Zn3H2Cl4 (P4_2/m) was studied in r²SCAN, where its mean atomic volume equals 23.6 A^3/atom.

K2NaSbS3 (Cc) was studied in r²SCAN, where its mean atomic volume equals 27.9 A^3/atom.

HSI (P2_1) was studied in r2SCAN+D4, where its mean atomic volume equals 24.7 A^3/atom.

ScNi2Al3 (P4/mmm) was studied in r²SCAN, where its mean atomic volume equals 14.3 A^3/atom.

Experimentally, LiAuS (Fddd) has a volume of 18.69 Å³/atom (153 K, diffraction). Within GGA-PBE, LiAuS (Fddd) is found to have a mean atomic volume of 19.5 A^3/atom.

Experiment gives MnTe2 (Pa-3) a volume of 27.89 Å³/atom (diffraction). Within GGA-PBE, MnTe2 (Pa-3) is found to have a mean atomic volume of 24.2 A^3/atom.

Within GGA-PBE, IrPS (Pmn2_1) is found to have a mean atomic volume of 15.9 A^3/atom.

BaMn5O6 (P31m) was studied in r2SCAN+U, where its mean atomic volume equals 14.7 A^3/atom.

LiCrVO3 (C2/m) was studied in r2SCAN+U, where its mean atomic volume equals 9.2 A^3/atom.

Fe3GaGe2 (P6/mmm) was studied in GGA-PBE, where its mean atomic volume equals 14.6 A^3/atom.

Ti2NiP2 (P21/m) was studied in r²SCAN, where its mean atomic volume equals 13.8 A^3/atom.

NiInGaS4 (P3m1) was studied in r²SCAN, where its mean atomic volume equals 21.5 A^3/atom.